First-principles data

PBE+D3(BJ) predicts that NbMoN2Br2 (P-6m2) has a density of 6.727 g/cm³, a mean distance to the nearest neighbour of 2.370 Å, a lattice constant a of 3.143 Å, a lattice constant c of 10.87 Å and a mean distance from the Br site to its 3 nearest neighbours of 2.622 Å. PBEsol gives zinc-blende GaAs (F-43m) (-1% biaxial strain in the (110) plane) a density of 5.373 g/cm³, a mean distance to the nearest neighbour of 2.434 Å, a shortest distance from As to its first shell of neighbours of 2.434 Å, a longest distance from As to its first shell of neighbours of 2.445 Å and a strain normal to the (110) plane of 0.578 %. As measured, unstrained GaAs (cubic, F-43m) has a density of 5.32 g/cm³ (298 K). PBEsol predicts that La₂Sc₃N₅ (#71) has a density of 5.871 g/cm³, a mean distance to the nearest neighbour of 2.282 Å, a lattice constant a of 3.324 Å, a lattice constant b of 4.694 Å, a lattice constant c of 17.50 Å and a mean distance from the La site to its 6 nearest neighbours of 2.562 Å. PBE gives Pb3Si3N8 (Pm) a density of 6.790 g/cm³, a mean distance to the nearest neighbour of 1.865 Å, a lattice constant a of 8.215 Å, a lattice constant b of 3.195 Å, a lattice constant c of 8.644 Å and a β of the conventional cell of 118.1 °. LDA gives Al2InGaS6 (R3) a density of 3.967 g/cm³, a mean distance to the nearest neighbour of 2.384 Å, a lattice constant a of 6.145 Å, a lattice constant c of 16.55 Å and a mean distance from the S site to its first shell of neighbours of 2.430 Å. PBEsol predicts that ZrS2 (P42/nmc) has a density of 4.293 g/cm³, a mean distance to the nearest neighbour of 2.538 Å, a lattice constant a of 4.369 Å, a lattice constant c of 6.296 Å and a shortest distance from Zr to another atom of 2.538 Å. In the lab, ZrS2 (hexagonal, P-3m1) shows a density of 3.87 g/cm³. PBEsol predicts that PbMgSe₂ (#156) has a density of 5.126 g/cm³, a mean distance to the nearest neighbour of 2.659 Å, a lattice constant a of 4.263 Å, a lattice constant c of 8.014 Å and a mean distance from the Mg site to its 4 nearest neighbours of 2.589 Å. r2SCAN gives PbH₂GeO₄ (#122) a density of 6.161 g/cm³, a mean distance to the nearest neighbour of 1.453 Å, a lattice constant a of 7.390 Å, a lattice constant c of 6.827 Å and a mean distance from the Pb site to its 8 nearest neighbours of 2.684 Å. PBE predicts that CaReH₉ (#194) has a density of 4.249 g/cm³, a mean distance to the nearest neighbour of 1.768 Å, a lattice constant a of 4.893 Å, a lattice constant c of 8.871 Å and a mean distance from the Ca site to its 18 nearest neighbours of 2.603 Å. LDA predicts that Pb₂SiN₄ (#6) has a density of 8.477 g/cm³, a mean distance to the nearest neighbour of 1.947 Å, a lattice constant a of 7.497 Å, a lattice constant b of 3.236 Å, a lattice constant c of 8.827 Å and a β of the conventional cell of 114.2 °. PBEsol gives FeCo₂Pt (#12) a density of 12.50 g/cm³, a mean distance to the nearest neighbour of 2.508 Å, a lattice constant a of 5.016 Å, a lattice constant b of 8.477 Å, a lattice constant c of 2.555 Å and a β of the conventional cell of 115.6 °. PBEsol gives Cu2PtNiAl4 (P4/mmm) a density of 7.834 g/cm³, a mean distance to the nearest neighbour of 2.546 Å, a lattice constant a of 2.954 Å, a lattice constant c of 11.87 Å and a mean distance from the Cu site to its 8 nearest neighbours of 2.562 Å. PBE gives Sb₄GaVS₁₀ (#8) a density of 3.754 g/cm³, a mean distance to the nearest neighbour of 2.365 Å, a lattice constant a of 6.905 Å, a lattice constant b of 18.11 Å, a lattice constant c of 6.567 Å and a β of the conventional cell of 90.06 °. PBEsol gives L10 FePt (#123) a density of 15.56 g/cm³, a mean distance to the nearest neighbour of 2.657 Å, a lattice constant a of 2.683 Å, a lattice constant c of 3.721 Å and a mean distance from the Pt site to its 12 nearest neighbours of 2.666 Å. In experiments on it, a = 2.72, c = 3.72 Å (tetragonal, primitive tetragonal cell, X-ray powder diffraction). In experiments on FePt (tetraferroplatinum, P4/mmm), the density is 15.07 g/cm³. PBEsol predicts that seifertite (SiO2) (Pbcn) has a density of 4.310 g/cm³, a mean distance to the nearest neighbour of 1.769 Å, a lattice constant a of 4.083 Å, a lattice constant b of 5.043 Å, a lattice constant c of 4.497 Å and a mean distance from the Si site to its 6 nearest neighbours of 1.788 Å. Experimentally, it has a density of 4.3 g/cm³ (seifertite) and a = 4.099, b = 5.018, c = 4.547 Å (powder, on the paper's own axes). PBEsol predicts that WP (F-43m) has a density of 9.211 g/cm³, a mean distance to the nearest neighbour of 2.326 Å, a lattice constant a of 5.371 Å and a shortest distance from W to another atom of 2.326 Å. Experiment gives WP (Pnma) a density of 12.365 g/cm³ (X-ray). r2SCAN gives LiNbO3-type ZnGeO₃ (#161) a density of 6.484 g/cm³, a mean distance to the nearest neighbour of 1.897 Å, a lattice constant a of 5.026 Å, a lattice constant c of 13.06 Å and a mean distance from the Ge site to its 6 nearest neighbours of 1.913 Å. PBE gives GeSn2N4 (Pm) a density of 5.633 g/cm³, a mean distance to the nearest neighbour of 1.956 Å, a lattice constant a of 8.575 Å, a lattice constant b of 3.342 Å, a lattice constant c of 8.617 Å and a β of the conventional cell of 119.1 °. PBE predicts that zinc-blende InP (F-43m) (-0.5% biaxial strain in the (001) plane) has a density of 4.594 g/cm³, a mean distance to the nearest neighbour of 2.577 Å, a shortest distance from P to its first shell of neighbours of 2.577 Å, a longest distance from P to its first shell of neighbours of 2.577 Å and a strain normal to the (001) plane of 0.525 %. As measured, unstrained InP (F-43m) has a density of 4.79 g/cm³ (theoretical density). r2SCAN predicts that rock-salt TiC (#225) has a density of 4.889 g/cm³, a mean distance to the nearest neighbour of 2.167 Å, a lattice constant a of 4.333 Å and a mean distance from the Ti site to its 6 nearest neighbours of 2.167 Å. As measured, it has a density of 4.93 g/cm³ (fcc) and a = 4.31 Å (fcc, 298 K). PBEsol predicts that YScO₃ (#167) has a density of 4.910 g/cm³, a mean distance to the nearest neighbour of 2.094 Å, a lattice constant a of 5.618 Å, a lattice constant c of 13.50 Å and a mean distance from the Sc site to its 6 nearest neighbours of 2.074 Å. In experiments on YScO3 (perovskite, Pnma), the density is 4.931 g/cm³ (from unit-cell volume). PBEsol gives Sc₂MoN₂O₂ (#187) a density of 4.899 g/cm³, a mean distance to the nearest neighbour of 2.087 Å, a lattice constant a of 3.220 Å, a lattice constant c of 9.281 Å and a mean distance from the Sc site to its 6 nearest neighbours of 2.251 Å. PBE predicts that LiAgSnSb₂ (#115) has a density of 5.561 g/cm³, a mean distance to the nearest neighbour of 2.836 Å, a lattice constant a of 4.741 Å, a lattice constant c of 6.337 Å and a mean distance from the Ag site to its 4 nearest neighbours of 2.762 Å. PBE predicts that MgCuGe₂O₄ (#6) has a density of 3.698 g/cm³, a mean distance to the nearest neighbour of 1.912 Å, a lattice constant a of 5.606 Å, a lattice constant b of 3.202 Å, a lattice constant c of 7.790 Å and a β of the conventional cell of 107.4 °.